rock-salt NbC was studied in PET-OMAD-S (machine-learned potential), where its bulk modulus B$_{0}$ equals 265 GPa. Experiment gives it a bulk modulus of 296 GPa.
hexagonal-diamond Ge (P6$_{3}$/mmc) (+0.75% biaxial strain parallel to (0001)) was studied in GGA-PBE, where its volume equals 24.4 Å3/atom. In experiments on unstrained Ge (Fd-3m), the volume is 22.63 Å³/atom (diffraction).
C1 S1 Sc2 (P3m1) (-2.25% (0001) biaxial strain, out-of-plane dimension fixed) was studied in DFT-LDA, where its calculated minimum direct band gap equals 1.127 eV.
As2 Fe2 K1 (I4/mmm) (-1% uniaxial deformation along [100]) was studied in GGA-PBEsol, where its volume equals 18.8 Å3/atom.
Within DFT-LDA, B20 NiSi (+2% biaxial strain parallel to (001)) is found to have a volume of 11.0 Å3/atom. As measured, unstrained NiSi (Pnma) has a volume of 12.10 Å³/atom (diffraction).
GaAl4P4As (R3m) (at 2 GPa) was studied in r²SCAN, where its calculated bandgap energy equals 1.70 eV.
AsAl3B2N6 (P3m1) was studied in rev-vdW-DF2, where its E$_{form}$ equals -0.75 eV/atom.
Li1 Na1 Nb2 O6 (R3) was studied in MACE-MPA-0 (machine-learned potential), where its volume equals 12.0 Å3/atom.
Within r²SCAN, Al1 Ga3 N4 (P3m1) (-1.5% uniaxial deformation along [11$\bar{2}$0]) is found to have an electron effective mass m* of 0.22 m_e.
Within vdW-DF-cx, Pb3NbPO8 (R3m) (remark: doubtful) is found to have a directional harmonic mean hole mass ⟨1/m$_{h}$*⟩⁻¹ of 2.870 m_e.
LaAgOS (P3m1) (+1.2% uniaxial strain along [1-100]) was studied in GGA-PBEsol, where its volume equals 21.4 Å3/atom. As measured, unstrained LaAgOS (P4/nmm) has a volume of 18.74 Å³/atom (diffraction).
Within GW (G₀W₀@LDA), rhombohedral BaTiO3 (R3m) (at 10 GPa) is found to have a calculated minimum direct band gap of 3.837 eV. Experiment gives BaTiO3 (tetragonal, P4mm) at ambient pressure a smallest direct gap of 3.13 eV (single crystal, 298 K, from k^2 extrapolation, optical absorption edge).
Within SevenNet-0 (machine-learned potential), Cr1 Cu1 Te2 (P$\bar{4}$m2) is found to have a volume of 28.0 Å3/atom.
wurtzite CuI (P6$_{3}$mc) (+0.8% uniaxial deformation along [0001]) was studied in GGA-PBE (remark: doubtful), where its static ε$_{r}$ equals 7.7. As measured, unstrained CuI (phase not stated) has a static permittivity of 6.5 (4 K).
Within PET-OMat-S (machine-learned potential), Hg1 Mg2 S4 Zn1 (Cm) is found to have a lowest zone-center optical phonon frequency (negative if imaginary) of 38.20 cm-1.
cubic HfO$_{2}$ was studied in DFT-LDA, where its volume equals 10.4 Å3/atom. Experiment gives HfO2 (Fm-3m) a volume of 11.15 Å³/atom (diffraction).